First-principles data

[PBEsol+U] ErIrSi3 in I4mm: volume = 16.9 Å³/atom
[HSE12s] Zr2S in P-3m1: volume = 20.0 Å³/atom
[MACE-MPA-0+D3(BJ) (machine-learned potential)] SrOCl in #12: volume = 20.5 Å³/atom
[r2SCAN] Ba2ZnSeO6 in #225, biaxially strained by +2.4% in the (001) plane: volume = 12.9 Å³/atom
[TM] Ti3Mo3PtAl in #146: volume = 15.5 Å³/atom
[SevenNet-0 (machine-learned potential)] D03 triiron aluminide: volume = 11.8 Å³/atom
[PBEsol] InGaAlPTe3 in #8: volume = 28.7 Å³/atom
[PBEsol] CaAgAsO4 in #82: volume = 17.5 Å³/atom
[r2SCAN] BaZnTe2O7 in Ama2, -1% biaxial strain in the (001) plane: volume = 14.0 Å³/atom; vs expt.: unstrained BaZnTe2O7 (Ama2): volume 14.12 Å³/atom (296 K, diffraction)
[TPSS] rock-salt indium monoselenide in #225, biaxially strained by +1.5% in the (001) plane (remark: doubtful: the k-mesh, or the interpolation on it, may be too coarse): volume = 25.9 Å³/atom
[r2SCAN] Hf8Fe3Ni in P422: volume = 18.0 Å³/atom
[r2SCAN] Ge3Si2C3 in #42: volume = 13.4 Å³/atom
[PBEsol] C40 chromium disilicide, uniaxially strained by +3% along [11-20]: volume = 11.8 Å³/atom; vs expt.: unstrained CrSi2 (P6422): volume 12.02 Å³/atom (diffraction)
[r2SCAN+D3(BJ)] A15 Mo3Sn, biaxially strained by -1% in the (001) plane: volume = 16.1 Å³/atom
[PBEsol] LaPd5P in P4/mmm: volume = 16.6 Å³/atom
[PBEsol] Ta10MoW in C2/m, +0.75% biaxial strain in the (001) plane: volume = 17.3 Å³/atom
[MS2] BaSr2CaO4 in #65, biaxially strained by -1.6% in the (001) plane: volume = 16.9 Å³/atom
[PBEsol] Sr2HfAlO6 in #225: volume = 12.3 Å³/atom
[PBEsol] Li3H3As2 in #6: volume = 15.3 Å³/atom
[LDA] Zn6STe5 in C222: volume = 25.7 Å³/atom
[PBEsol] Mg4MnSe2Te3 in #44 (remark: not the ground state): volume = 29.7 Å³/atom
[r2SCAN] Y3AgAl3Ge2 in #189: volume = 20.4 Å³/atom
[SCAN] KBaSb in #216: volume = 46.4 Å³/atom
[PET-OMAD-S (machine-learned potential)] TaNb2Au6Ga3 in Cmmm: volume = 16.7 Å³/atom
[PET-OMat-S (machine-learned potential)] Y4AsP2Se in #10, biaxially strained by +1.5% in the (001) plane: volume = 24.0 Å³/atom
[HSE06] Sb2Al3N5 in #119, P = 3 GPa: volume = 12.6 Å³/atom
[SevenNet-l3i5 (machine-learned potential)] yttrium pyrogermanate (Y2Ge2O7) in #12: volume = 14.6 Å³/atom; vs expt.: Y2Ge2O7 (P41212): volume 13.02 Å³/atom (diffraction)
[PET-OMAD-S (machine-learned potential)] SrSn4Se5 in Immm, -3% uniaxial strain along [010]: volume = 26.5 Å³/atom
[HSE06+D3] palladium dioxide (PdO2) in #166: volume = 11.6 Å³/atom
[MACE-MPA-0 (machine-learned potential)] PdCuIn2 in #225: volume = 17.7 Å³/atom
[PBEsol] ZnIr2S4 in #227: volume = 17.5 Å³/atom
[LAK] V2O in #164: volume = 10.8 Å³/atom